First-principles data

Cu2CdSiSSe3 (space group Cm), uniaxial [100] strain of -0.8%; PBE0 (remark: without LO-TO splitting); top zone-centre optical mode: 482 cm⁻¹
MoTa4NbC6 (space group P3m1); PBEsol; lowest Γ-point phonon frequency excluding acoustic modes (imaginary reported as negative): 81.13 cm⁻¹
Rb2ScO6Cl (space group Fm-3m); PBEsol; theoretical band gap E_g: 0.2 eV
AgSn (space group P4/nmm); WC; DOS within ~0.2 eV of E_F: 0.427 states/eV per atom
titanium dioxide(B); vdW-DF-cx; formation energy per atom: -3.4 eV per atom [observed: TiO2 (rutile, P42/mnm): formation enthalpy -944 kJ/mol, or -3.261 eV/atom (298 K)]
BaCdH2O2At2 (space group Cm); r2SCAN (remark: without LO-TO splitting); top zone-centre optical mode: 3729 cm⁻¹
CdI2-type nickel dioxide, uniaxial [1-100] strain of -1.6%; mBJ; theoretical band gap E_g: 2.4 eV
Sn3S5Se (space group P31m); HSE06+D3(BJ) (remark: without LO-TO splitting); top zone-centre optical mode: 346 cm⁻¹
ordered Zn0.2Hg0.8S0.2Te0.8 (space group Imm2); PET-MAD-S 1.6 (machine-learned potential) (remark: without LO-TO splitting); top zone-centre optical mode: 228 cm⁻¹
PtCu3 (space group Pm-3m), +3% strain along the [110] axis, no transverse cell relaxation; r2SCAN (remark: without LO-TO splitting); top zone-centre optical mode: 222 cm⁻¹
ordered TlI0.5Cl0.5 (space group Amm2); LDA; formation energy per atom: -1.1 eV per atom
RuRh5 (space group P2/m); HSE06; theoretical band gap E_g: 0.0 eV
PdSn2 (space group Pnnm); WC; DOS within ~0.2 eV of E_F: 0.435 states/eV per atom
NiAg2In4 (space group R-3m); SevenNet-0 (machine-learned potential); cell volume per atom: 22 Å3/atom
Al2GeO (space group I-42d); r2SCAN; cell volume per atom: 16 Å3/atom
NaAg3TiS4 (space group P-43m); MACE-MPA-0 (machine-learned potential); polycrystalline P-wave velocity: 3.291 km s⁻¹; polycrystalline transverse sound velocity: 1.608 km s⁻¹; θ_D^el: 183.5 K
Ca2PdAu (space group Amm2); PET-OMAD-S (machine-learned potential); formation energy per atom: -0.7 eV per atom
ordered AgIn0.5Ga0.5SeTe (space group C2), under biaxial strain of +3% in the (001) plane, other dimensions fixed; PET-OMAD-S+D3(BJ) (machine-learned potential) (remark: without LO-TO splitting); top zone-centre optical mode: 207 cm⁻¹
Ga3B2P5 (space group R3m); PBEsol (remark: doubtful); mean clamped-ion dielectric constant: 10.62; orientation-averaged phonon thermal conductivity at 300 K: 31.58 W m-1 K-1; lattice contribution to the thermal conductivity normal to the c axis at 300 K: 35.63 W m-1 K-1; lattice thermal conductivity in the c direction at 300 K: 23.50 W m-1 K-1; κ_l,avg (300 K, no isotope scattering): 33.30 W m-1 K-1; static refractive index n(0) averaged over directions: 3.258
tetragonal platinum(II) sulfide, uniaxial [100] strain of -0.5%; HSE06 (remark: without LO-TO splitting); top zone-centre optical mode: 481 cm⁻¹
MoCu2Al (space group P4/mmm); r2SCAN; (ρλ)_ab: 12.86 10⁻¹⁶ Ω m²; ρλ along the c-axis: 13.69 10⁻¹⁶ Ω m²
IGZO (space group R3m), P = 8 GPa; HSE06; theoretical minimum direct energy gap: 3.163 eV [observed: InGaZnO4 (R-3m) at ambient pressure: band gap 3.5 eV (single crystal)]
9R-zinc sulfide; PBEsol (remark: without LO-TO splitting); top zone-centre optical mode: 337 cm⁻¹ [observed: ZnS (F-43m): highest zone-centre phonon 276.9 cm⁻¹ (inelastic neutron scattering at room temperature)]
ordered LiCaBr2.5Cl0.5 (space group P1); r2SCAN; harmonic mean of the directional hole effective masses: 1.373 m_e; maximum phonon frequency at Γ (simulation cell): 262.1 cm⁻¹; alloy formation enthalpy from the R3c parent compounds LiCaCl3 and LiCaBr3: 2.921 meV per atom
HfSnO4 (space group Cmmm), biaxially strained by +1% in the (001) plane; r2SCAN; ΔE vs. the undeformed cell: 2.557 meV per atom; average in-plane stress (σ_xx + σ_yy)/2 (tensile > 0): 3.606 GPa
ordered PbS0.4Te0.6 (space group C2/m); LDA; bulk modulus K: 55 GPa
HfTi2Re (space group Immm); PBEsol (remark: without LO-TO splitting); top zone-centre optical mode: 254 cm⁻¹
W2NbMo5 (space group C2/m); r²SCAN+SOC; cell volume per atom: 16 Å3/atom
BeHg3Te4 (space group I-42m); PBEsol; Hill-averaged shear modulus G_H: 18.18 GPa; E_VRH: 48.16 GPa; elastic stiffness c11: 61.16 GPa; elastic stiffness c12: 38.33 GPa; elastic stiffness c13: 38.36 GPa; elastic stiffness c33: 60.10 GPa
ScGa3O6 (space group P-6m2); SCAN+rVV10; cell volume per atom: 11 Å3/atom
Ga2S5 (space group I4/m); HLE17; theoretical minimum direct energy gap: 2.446 eV
ordered SrPtSi1.5Ge1.5 (space group C2); HSE06; formation energy per atom: -0.7 eV per atom